Simulation summary

With r2SCAN, we obtain for C$_{3}$Hf$_{2}$Zr$_{2}$ in No. 12 a magnetization M of 0.0 μ_B/atom. Experimentally, Ba5Nb4O15 (P-3m1) has a band gap of 3.59 eV (powder, UV-vis diffuse reflectance). With r2SCAN, we obtain for Ba$_{5}$Nb$_{4}$O$_{15}$ in No. 164 a calculated E$_{g}$ of 3.2 eV. With r2SCAN, we obtain for In$_{3}$O$_{7}$W in No. 63 a volume per atom of 13 Å³/atom. With DD-RSH-CAM, we obtain for Mg$_{2}$Na$_{2}$O$_{3}$ in No. 14 a calculated E$_{g}$ of 6.6 eV. With r2SCAN, we obtain for the (112) ReTiW$_{2}$ surface in No. 71 a r2SCAN molecular adsorption energy of CO of -2.49 eV. Calculations on sulvanite Cu3NbS4 in P-43m with r2SCAN+rVV10 yield a magnetization M of 0.0 μ_B/atom. With r2SCAN, we obtain for C$_{3}$TaTi$_{2}$ in No. 164 a volume per atom of 10 Å³/atom. With r2SCAN, we obtain for the (100) Hf$_{2}$N$_{4}$Zr surface in No. 227 a surface formation energy of 1.3 J m⁻². Measurements on Fe3Ga4 (C2/m) find a band gap of 0 eV (a metal, no gap). With r2SCAN, we obtain for Fe3Ga4 in C2/m a calculated E$_{g}$ of 0.0 eV. Calculations on strontium hexaaluminate (SrAl$_{12}$O$_{19}$) in No. 194 with r2SCAN yield a ρ of 4.03 g/cm³, a ΔE vs. competing phases of -5 meV/atom and a cohesive energy of 6.41 eV/atom. Calculations on IIrPr in No. 164 with r2SCAN+D4 yield a shear elastic modulus of 16 GPa and a Young's modulus E of 42 GPa. With r2SCAN, we obtain for Ag$_{2}$Sr$_{5}$ in No. 15 a ρ of 3.74 g/cm³, a ΔE vs. competing phases of 0 meV/atom, a cohesive energy of 2.27 eV/atom and a density of states at the Fermi energy of 0.85 per eV per atom. With PBEsol, we obtain for GeSc$_{2}$Te$_{4}$ in No. 12 a ρ of 5.58 g/cm³ and a ΔE vs. competing phases of 38 meV/atom. Calculations on the (102) surface of PbZr2O2 in I4/mmm with r2SCAN yield a surface formation energy of 1.0 J m⁻². Calculations on NbPt in Pmma with PBEsol yield a K$_{0}$ of 254 GPa. With r2SCAN, we obtain for CdNi4O8 in R-3m a site magnetic moment (max.) of 1.62 μ_B, a saturation magnetization of 0.00 T, an absolute value of the spin polarization at E$_{F}$ of 0.00 % and a magnetic energy difference ΔE = E$_{other}$ − E$_{FM}$ (lowest-energy other order) of -20 meV per magnetic atom.